Calculated properties

## orthorhombic ScTaB4 (Pmmm, No. 47)
MACE-MPA-0 (machine-learned potential) results
energy of formation: -0.87 eV per atom

## hexagonal Mg10InPb (P-62m, No. 189)
PBEsol results
volume: 22.9 Å³ per atom

## antifluorite Li2Te (Fm-3m)
GW (G0W0 from PBEsol) results
theoretical smallest direct gap: 4.444 eV

## orthorhombic ordered PdIn0.5Al1.5 (Fmm2, No. 42), on the lattice of Cu2InAl3
optB88-vdW results
density of states within about 0.2 eV of the Fermi level: 0.341 states/eV per atom

## monoclinic Mo3CrCN3 (Pm, No. 6), at 1.5 GPa
PBE results
volume: 9.7 Å³ per atom

## Pd2GeSi (Pmn21)
PBEsol results
volume: 15.2 Å³ per atom

## HfZr2N3 (Immm)
PET-OMat-S (machine-learned potential) results
lowest optical phonon at the zone centre (negative if imaginary): 122.9 cm⁻¹

## hexagonal boron nitride (P-6m2, No. 187), +4.5% biaxial strain in the (0001) plane
r2SCAN+rVV10 results
energy relative to the unstrained cell: 111.9 meV/atom
mean in-plane stress, positive in tension: 41.49 GPa

## CdCuO2 (P3m1), +2.4% uniaxial strain along [0001]
PBEsol results
lattice constant a: 3.306 Å
lattice constant c: 11.45 Å
density: 6.373 g/cm³
mean distance to the nearest neighbour: 2.024 Å
shortest distance from O to its first shell of neighbours: 1.911 Å
longest distance from O to its first shell of neighbours: 2.208 Å

## tetragonal MnCoNi6 (P4/mmm, No. 123), +3% shear strain between [100] and [001]
PBE results
density of states within about 0.2 eV of the Fermi level: 1.169 states/eV per atom
spin polarisation near the Fermi level: -64.35 %
largest spin moment on one atom: 3.388 μB
energy relative to the unstrained cell: 4.092 meV/atom
shear stress: 3.887 GPa

## rhombohedral ordered In0.75Al0.25P (R3m, No. 160)
PET-OMat-S (machine-learned potential) results
volume: 24.9 Å³ per atom

## rhombohedral ordered Sn0.5Ge2.5N4 (R-3m, No. 166), -2.4% biaxial strain in the (11-20) plane, other dimensions held
HSE06@PBE results
theoretical smallest direct gap: 2.924 eV

## orthorhombic In3PAs2 (Pmm2, No. 25)
PBEsol results
volume: 27.2 Å³ per atom

## trigonal Sn2SSeTe2 (P3m1, No. 156)
rev-vdW-DF2 results
energy of formation: -0.16 eV per atom

## cubic cesium fluorosilicate (Fm-3m, No. 225)
LDA results
volume: 17.8 Å³ per atom
experiment: volume 19.52 Å³/atom (diffraction)

## rhombohedral ordered AlP0.5As0.5 (R3m, No. 160), +3% biaxial strain in the (0001) plane, other dimensions held
PBEsol results
energy relative to the unstrained cell: 21.95 meV/atom
mean in-plane stress, positive in tension: 5.138 GPa